Compound  Space group  Case  Theory  Computed energy band gap [eV]  experiment
cinnabar-type mercury selenide  -  +0.75% biaxial strain in the (0001) plane  DFT-PBE  0.66  unstrained HgSe (F-43m): band gap 0.0 eV (zero-gap material)
B20 cobalt monogermanide  P213  at 2 GPa  r2SCAN+rVV10  0.00  CoGe (P213) at ambient pressure: band gap 0 eV (metallic, no gap)
Li7TaO6  R3  -  RPBE  4.45  -
Li2TaNbO6  R3  -  PBE0@PBE  6.15  -
copper cadmium tin oxide (Cu2CdSnO4)  C2/m  -  HSE03  1.27  -
Pt-Ir-Al compound PtIrAl  P3m1  on the lattice of PtCuAl  r2SCAN+rVV10  0.00  -
CoTi2O4  Fd-3m  -  DFT-PBEsol  0.00  -
platinum ditelluride  -  two-dimensional crystal  HSE06@PBE  1.06  -
titanium iridium nickel silicide (Ti2IrNiSi2)  P21/m  +0.75% uniaxial strain along [001]  DFT-PBE  0.00  -
ordered Ge0.5Si2.5N4  I-4  -  DFT (LDA)  3.53  -
BiSbSeTe2  -  two-dimensional crystal, +1.5% uniaxial strain in its plane, at right angles to a shortest lattice vector  PBE0@PBE  1.61  -
Ga2NSb  P3m1  -  hybrid DFT (HSE06)  0.00  -
Ge2HfZrO6  P4/mmm  at 10 GPa  GLLB-SC  3.81  -
zinc metasilicate  R32  -  HSE06@PBE  4.92  -
ordered In0.5Ga0.5N  P3m1  -1.5% biaxial strain in the (11-20) plane  PBE0  1.90  In0.5Ga0.5N (alloy, wurtzite, P63mc): band gap 1.75 eV (film, 295 K, optical absorption)
GaBNP  P-6m2  on the lattice of AlBNP  PBE+D3  0.64  -